## AlB3N3P (Cm)
vdW-DF-C09 results
calculated Eg: 1.05 eV

## hexagonal diamond Si (P63/mmc)
GW (G0W0@PBE) results
calculated Eg: 0.94 eV
lab value: band gap 1.2 eV (4-layer polytype, optical transmission)

## delafossite ScCuO2 (R-3m), applied [11-20]–[1-100] shear of +2.25%
r2SCAN+D3(BJ) results
calculated Eg: 2.39 eV
lab value: unstrained ScCuO2 (3-layer polytype, R-3m): optical gap 3.88 eV (powder, UV-vis absorption spectra)

## rhombohedral ordered AlAs0.5Sb0.5 (R3m)
GW (G0W0@PBE) results
calculated Eg: 1.15 eV

## trigonal ordered Sn0.5Si0.5O2 (P321), using the GeSiO4 cell parameters
PBE0 results
calculated Eg: 4.77 eV

## tetragonal SnGe2O3 (I4/mmm)
DFT (PBEsol) results
calculated Eg: 0.00 eV

## B2 TiRu (Pm-3m), (110) in-plane biaxial strain of -0.8%
DFT-LDA results
calculated Eg: 0.00 eV
lab value: unstrained TiRu (B2, Pm-3m): band gap 0 eV (a metal, no gap)

## orthorhombic Ba3ZrTi2O9 (Pmm2)
rev-vdW-DF2 results
calculated Eg: 2.08 eV